First-principles data

Within DFT-r2SCAN, Ga$_7$P$_4$Sb$_3$ (space group R3m, No. 160) (+0.75% (11$\bar{2}$0) biaxial strain) is found to have a lattice constant a of 4.081 Å, a lattice constant c of 70.38 Å, a density of 4.824 g/cm³, a mean distance to the nearest neighbour of 2.438 Å, a shortest distance from Sb to its first shell of neighbours of 2.563 Å and a longest distance from Sb to its first shell of neighbours of 2.673 Å.

Ga$_2$NbTi$_2$ (space group P4/mbm, No. 127) was studied in DFT-r2SCAN, where its elastic constant C33 equals 138.8 GPa, its elastic constant C44 equals 102.6 GPa, its Poisson's ratio (Hill average) equals 0.303, its longitudinal speed of sound in a polycrystal equals 5.809 km/s, its transverse speed of sound in a polycrystal equals 3.089 km/s and its elastic Debye temperature equals 404.9 K.

Sb$_3$Sn (space group Pmm2, No. 25) was studied in WC, where its calculated band gap equals 0.00 eV.

CaMnSb$_2$ (space group P4/nmm, No. 129) (+1.5% (001) biaxial strain) was studied in TASK, where its calculated band gap equals 0.00 eV.

Within SG4, As$_4$Ga$_2$MgSi (space group Ama2, No. 40) is found to have an energy of formation of -0.20 eV per atom.

Within rVV10, Xe (space group Fm-3m) is found to have a mean electron mass of 0.35 electron masses.

Within rigid-ion Morse (force field), O$_7$SnSr$_3$Ti (space group I4mm, No. 107) (remark: without LO-TO splitting) is found to have a top optical phonon of 786 cm⁻¹.

Measurements on PbSe0.5Te0.5 (alloy, Fm-3m) find a band gap of 0.3 eV (300 K, optical gap). Pb2SeTe (space group Imma) was studied in evGW@r2SCAN, where its calculated band gap equals 0.50 eV.

C$_{24}$H$_{10}$F$_{24}$N$_{10}$Rh$_2$ (space group P$\bar{1}$, No. 2) was studied in SevenNet-l3i5+D3(BJ) (machine-learned potential), where its lowest optical phonon at the zone centre (negative if imaginary) equals 19.65 cm⁻¹.

Zr2Co2Sn (space group P4/mbm) (-1.5% uniaxial strain along [001]) was studied in DFT-r2SCAN, where its density of states within about 0.2 eV of the Fermi level equals 0.685 states/eV per atom, its energy relative to the unstrained cell equals 1.466 meV/atom and its uniaxial stress, positive in tension equals -1.946 GPa.

Within r2SCAN+rVV10, Ca$_2$Cl$_2$Te (space group P$\bar{3}$m1, No. 164) (remark: doubtful) is found to have a hole mass (harmonic mean over directions) of 0.638 m_e.

C$_{10}$H$_{14}$O$_4$Pt (space group P$\bar{1}$, No. 2) (at p = 4 GPa) was studied in HLE17 (remark: doubtful), where its hole mass (harmonic mean over directions) equals 1.848 m_e.

In experiments on unstrained Ba2PrRuO6 (P21/c), the ordered moment is 2.2 μB (powder, for Pr, 7 K, neutron diffraction). Within PBEsol+SOC, Ba<sub>2</sub>PrRuO<sub>6</sub> (space group P4/mmm, tetragonal) (ε_[100] = +4.5%, uniaxial) (remark: doubtful: the run may have ended in a false, metastable or unconverged electronic or spin state) is found to have a density of states within about 0.2 eV of the Fermi level of 0.872 states/eV per atom, a largest spin moment on one atom of 0.966 μB and a largest orbital moment on one atom, in size of 0.021 μB.

Within DFT-HSE06, Sc6CuAuAl4 (space group I4/mmm) is found to have a bulk modulus of 87 GPa.

Within DFT-PBEsol, Na$_3$Zn (space group Fm$\bar{3}$m, No. 225) is found to have an elastic constant C44 of 9.44 GPa and a Poisson's ratio (Hill average) of 0.360.

Within BEEF-vdW, ordered Hf$_{0.5}$Ti$_{0.5}$Nb$_{0.5}$Ta$_{0.5}$C$_2$ (space group P$\bar{1}$, No. 2) (-1.6% (100) biaxial strain) is found to have a density of states within about 0.4 eV of the Fermi level of 0.291 states/eV per atom.

Within PET-OMat-S (machine-learned potential), Mg$_2$PbTe$_4$Zn (space group Pmm2, No. 25) is found to have a volume of 36.2 Å³ per atom.

RbVN2 (space group Fd-3m) was studied in DFT-r2SCAN, where its calculated band gap equals 0.79 eV.

Within DFT-PBEsol, CdMgSe$_3$Zn (space group Imm2, No. 44) is found to have a transverse speed of sound in a polycrystal of 1.949 km/s and an elastic Debye temperature of 221.7 K.

Within DFT-r2SCAN, FeMn$_3$Ni$_3$ (space group R3m, No. 160) (uniaxial [0001] strain of -0.8%) is found to have a volume of 10.3 Å³ per atom.

Within rVV10, Hf$_3$Mo$_2$Se$_9$Te (space group P3m1, No. 156) (at p = 0.5 GPa) is found to have a volume of 24.0 Å³ per atom.

Within r2SCAN+D3(BJ), C10H6N2O4 (space group P-1) (remark: doubtful) is found to have a shortest distance from N to its first shell of neighbours of 1.223 Å and a longest distance from N to its first shell of neighbours of 1.228 Å.

Rh$_2$Si$_2$Sr (space group I4/mmm, No. 139) was studied in PBEsol+SOC, where its density of states within about 0.4 eV of the Fermi level equals 0.355 states/eV per atom.

Cr$_2$GaN (space group R3m, No. 160) (spin-polarized, FM) was studied in DFT-PBEsol, where its energy of formation equals -0.41 eV per atom.